Calculated properties

formula	space group	system	method	remark	result	experiment
CsPbI$_{3}$ (cesium lead iodide)	Cmcm	-	rSCAN	doubtful: it includes the strain energy of another functional's geometry	energy relative to the Pnma structure 12.75 meV/atom	-
Zr4GaSiC2	P-6m2	+2.4% biaxial strain in the (10-10) plane	PET-OMat-S (machine-learned potential)	-	energy relative to the unstrained cell 13.88 meV/atom; mean in-plane stress, positive in tension 5.490 GPa	-
LiAsO$_{2}$ (lithium metaarsenite)	P4/nmm	-	PET-OMat-S (machine-learned potential)	doubtful: it relaxed to a cell whose proportions differ from the given one's by over 8%	volume 12.3 Å³/atom	-
Pb4GaVO8	Cmmm	at 2 GPa	r²SCAN	doubtful	mean electron effective mass 1.48 m_e	-
MnGaGe	P4/nmm	+2.4% biaxial strain in the (001) plane	CHGNet 0.3.0 (machine-learned potential)	doubtful: it relaxed to a cell whose proportions differ from the given one's by over 8%	volume 16.0 Å³/atom	-
Ag$_{2}$BeSe$_{4}$Sn	I$\bar{4}$2m	+2% biaxial strain in (001), no Poisson relaxation	SCAN+rVV10	-	calculated band gap 0.00 eV	-
C$_{12}$H$_{12}$Te$_{4}$	C2/m	P = 4.5 GPa	HSE06+D3	-	lattice constant a 13.52 Å; lattice constant b 6.944 Å; lattice constant c 6.655 Å; density 3.575 g/cm³; mean distance to the nearest neighbour 1.268 Å	-
LiCaLuF6	P3	-	WC	-	volume 11.1 Å³/atom	-
BrHN$_{2}$Pb$_{4}$	R$\bar{3}$m	-	HSE	-	density of states within about 0.2 eV of the Fermi level 0.098 states/eV per atom	-
Ga$_{4}$InP$_{5}$	Cm	in the InGa$_{4}$As$_{5}$ lattice	HSE	-	calculated band gap 1.45 eV	-
U$_{3}$O$_{8}$ (triuranium octoxide)	P$\bar{3}$1m	-	GGA-PBEsol	-	lattice constant a 6.401 Å; lattice constant c 4.131 Å; density 9.541 g/cm³; mean distance to the nearest neighbour 2.118 Å; shortest distance from O to its first shell of neighbours 2.065 Å; longest distance from O to its first shell of neighbours 2.658 Å	a = 6.815, c = 4.136 Å (diffraction); U3O8 (orthorhombic, Amm2): density = 8.3 g/cm³ (293 K)
MnFe5Ga4	P4/mmm	-	PBEsol+SOC	-	density of states within about 0.2 eV of the Fermi level 1.167 states/eV per atom; largest spin moment on one atom 2.108 μB; largest orbital moment on one atom, in size 0.044 μB	-
Ge$_{3}$Mn$_{2}$PtSc$_{3}$	Amm2	AFM, alternating (010) planes	vdW-DF2	-	net magnetic moment 0.00 μB/atom	-
Fe$_{2}$Nb$_{3}$V$_{3}$	Fmmm	Fmmm ordered phase, 75% dissimilar pairs	GGA-PBEsol	-	density of states within about 0.2 eV of the Fermi level 0.711 states/eV per atom	-
XeC2O4F2	C2/m	-1.5% biaxial strain in the (100) plane	r2SCAN+D3(BJ)	-	volume 16.4 Å³/atom	-
C$_{10}$H$_{6}$Tl$_{2}$F$_{4}$N$_{4}$	C2/m	P = 4 GPa	HSE06+D3(BJ)	-	calculated smallest direct gap 2.987 eV	-
C$_{6}$H$_{4}$S$_{4}$	P2$_{1}$/c	P = 3 GPa	r2SCAN+D3(BJ)	-	longest distance from C to its first shell of neighbours 1.347 Å; change in volume -13.34 %	-
AsSc$_{4}$Se$_{3}$	I4/mmm	-	HSE	-	elastic constant C33 183.7 GPa; elastic constant C44 35.34 GPa; Poisson's ratio (Hill average) 0.264; longitudinal speed of sound in a polycrystal 5.560 km/s; transverse speed of sound in a polycrystal 3.148 km/s; elastic Debye temperature 382.7 K	-
Nb3VCrN5	R3m	-	HSE	-	net magnetic moment 0.44 μB/atom	-
KC2N2I	C2/m	+2% uniaxial strain along [010]	GGA-PBEsol	-	volume 25.1 Å³/atom	-
MgMo$_{5}$Te$_{8}$	F$\bar{4}$3m	-	MACE-MPA-0 (machine-learned potential)	-	volume 27.0 Å³/atom	-
AuRhGeS4	Imma	-	HSE	-	calculated smallest direct gap 1.442 eV	-
Cl$_{2}$CsHgNO$_{3}$	P6$_{3}$/mmc	(10$\bar{1}$0)-plane biaxial strain: +1%	HSE	-	volume 24.1 Å³/atom	-
WO$_{3}$ (tungsten trioxide)	P$\bar{4}$2$_{1}$m	under uniaxial strain of -1.6% in the [001] direction	LAK	doubtful	mean electron effective mass 0.43 m_e	unstrained WO3 (P21/c): electron mass = 0.9 m_e (298 K, approximate value)
CuLi$_{7}$	Fm$\bar{3}$m	-	BEEF-vdW	-	volume 17.1 Å³/atom	-
CoRu$_{7}$W$_{2}$	P3m1	+6.75% [1$\bar{1}$00]/[0001] shear strain	BEEF-vdW	-	calculated band gap 0.00 eV	-
Hf$_{2}$S$_{2}$Se$_{4}$V	P3m1	in the Hf$_{2}$TaS$_{2}$Se$_{4}$ lattice	PBEsol+DMFT	-	largest lasting moment of a d shell in the paramagnet 1.120 μB; largest instantaneous moment of a d shell 2.006 μB; mass enhancement of the quasiparticles 2.039	-
1T-titanium disulfide	-	-	rev-vdW-DF2	-	bulk modulus 42 GPa	bulk modulus = 45.9 GPa
AlIn$_{4}$N$_{5}$	Cm	(001)-plane biaxial strain: -0.5%	GFN1-xTB (tight binding)	-	energy relative to the unstrained cell 0.302 meV/atom; mean in-plane stress, positive in tension -0.601 GPa	-
CoMoTiZr	P4mm	-	GGA-PBEsol	-	net magnetic moment 0.09 μB/atom	-
AlSb	F-43m	-	PET-OMat-S (machine-learned potential)	-	volume 30.2 Å³/atom	volume = 28.86 Å³/atom (diffraction)
CrHfNaTe$_{4}$	Cm	AFM, alternating (110) planes	r2SCAN+rVV10	-	calculated band gap 0.35 eV	-